Task: estimate the BEEF-vdW result for monoclinic KCu₄AsS₄ [P2₁].
Answer: E_f -0.39 eV per atom

Q: What does HSEsol give for zinc-blende indium(III) phosphide (remark: without LO-TO splitting)?
A: The ω_max(Γ) is 308 1/cm.
Experimentally, it has a highest zone-centre phonon of 308.2 cm⁻¹ (zincblende, 4.2 K, quoted from earlier work).

Q: What does LDA give for monoclinic NbSe₃ (niobium triselenide) [P2₁/m]?
A: The cell volume per atom is 20.4 Å³/atom.
Measurements on NbSe3 (P21/m) find a volume of 21.30 Å³/atom (diffraction).

Task: estimate the r²SCAN result for perovskite KNiF3 [Pm-3m].
Answer: site-resolved spin magnetic moment of Ni 1.69 Bohr magnetons
Experiment gives it an ordered moment of 1.9 μB (perovskite, for Ni, neutron diffraction).